Simulation summary

Experimentally, AuZn3 (Pm-3n) has a volume of 15.43 Å³/atom (diffraction). Within DFT (PBE), cubic AuZn3 (Pm-3m) is found to have a V/N of 15.5 A^3/atom.
Within rev-vdW-DF2, MoSnS4 (C2/m) is found to have a V/N of 20.7 A^3/atom.
Within AM05, GeSiCSn (Pmm2) is found to have an E_f of 0.42 eV/atom.
monoclinic Al2TaNbO8 (Cm) (biaxial ε∥ = +0.75%, (001) plane) was studied in DFT (PBE), where its CBM effective mass equals 1.60 m_e.
monoclinic Nb3V3S8 (Pm) (biaxial ε∥ = +1.2%, (100) plane) was studied in WC, where its near-Fermi-level density of states (DOS, window half-width ≈ 0.4 eV) equals 0.495 states/eV per atom.
Within GFN1-xTB (tight binding), rhombohedral Co2Ni3Si10 (R-3m) (biaxial ε∥ = +0.8%, (0001) plane) is found to have a V/N of 14.5 A^3/atom.
When BaTiO3 (P4mm) is measured, the band gap is 3.3 eV (n-type). BaTiO3 (Amm2) (+1.5% uniaxial strain along [100]) was studied in DFT-LDA, where its calculated band-gap energy equals 2.17 eV.
Within DFT (PBEsol), tetragonal BaCuPbO4 (I4mm) is found to have a unit-cell edge length a of 3.907 Å, a unit-cell parameter c of 12.56 Å, a density of 8.178 g/cm³, a mean NN distance of 2.104 Å, a minimum first-shell distance around Ba of 2.535 Å and a maximum first-shell bond length around barium of 2.781 Å.